First-principles data

compound; space group; observed; functional; cell volume per atom [Å³/atom]
rhombohedral TiNiLu2O6; R-3, rhombohedral; -; r2SCAN+U; 11.4
orthorhombic UNiRbS3; Cmcm, orthorhombic; -; DFT-r2SCAN; 24.3
orthorhombic PtCa2Ge3; Fmmm, orthorhombic; PtCa2Ge3 (P6/mmm): volume = 21.75 Å³/atom (diffraction); DFT-r2SCAN; 22.1
rhombohedral Ir3Zr2Ge; R-3m, rhombohedral; -; DFT-r2SCAN; 16.6
monoclinic C7H8ClNO; P21/c, monoclinic; -; r2SCAN+rVV10; 9.9
hexagonal PtLi2; P6/mmm, hexagonal; volume = 13.52 Å³/atom (diffraction); DFT-r2SCAN; 13.3
triclinic Ni2Mn3NbP6O24; P1, triclinic; -; r2SCAN+U; 12.1
C11H13N5; C2/c; -; r2SCAN+rVV10; 8.0
Sr6Rh2Ag; P-31m; -; DFT-r2SCAN; 38.9
Ca4Cu2Au5; P2/m; -; DFT-r2SCAN; 21.9
monoclinic vanadium(V) oxyfluoride; Pc, monoclinic; VOF3 (P21/c): volume = 13.02 Å³/atom (183 K, diffraction); r2SCAN+rVV10; 12.2
orthorhombic RbPo; Pbam, orthorhombic; -; r2SCAN+rVV10; 40.8
monoclinic TiHfI6; C2/m, monoclinic; -; r2SCAN+U+rVV10; 38.1
monoclinic NpPdHg2O6; C2/m, monoclinic; -; r2SCAN+U; 13.9
monoclinic Zn3Pt2Ni2; C2/m, monoclinic; -; DFT-r2SCAN; 13.0
K4Si(P2S6)2; C2/c; -; r2SCAN+rVV10; 25.2